First-principles data

crystal & space group & method & volume [Å³/atom] & measured \\
\hline
KLa2TaO6 & P2_1/c, #14 & PBE & 16 & - \\
Rb2Mn3S4 & C222, #21 & PBE & 24 & - \\
CaBe2AsP & Pnma & r2SCAN & 16 & - \\
RbLiHfF6 & F-43m & r2SCAN & 15 & - \\
Cs2CuO2 & Immm & r2SCAN+rVV10 & 19 & Cs2CuO2 (I4/mmm): volume 23.03 Å³/atom (diffraction) \\
C6H8S3 & C2, #5 & r2SCAN+D4 & 12 & - \\
K2RuTaO6 & P4/mmm & HSE06 & 12 & - \\
ordered In0.2Al0.8As & P2_1, #4 & r2SCAN & 24 & - \\
LuAlF6 & R-3, #148 & r2SCAN0 & 14 & - \\
NaVSi2O6 & C2/c, #15 & r2SCAN+U & 11 & volume 10.67 Å³/atom (diffraction) \\
LaPt & Pnma, #62 & PBE & 26 & - \\
Cs3VAs2 & C2/c, #15 & r2SCAN+rVV10 & 38 & - \\
ZrIr5Te2 & I4/mmm, #139 & PBE & 21 & - \\
Rb2MnBr5 & P4/mmm & r2SCAN+rVV10 & 34 & - \\
Mo2GaC MAX phase & P63/mmc & r2SCAN & 13 & - \\
Nb6C3Te5 & Cm, #8 & PBE & 22 & - \\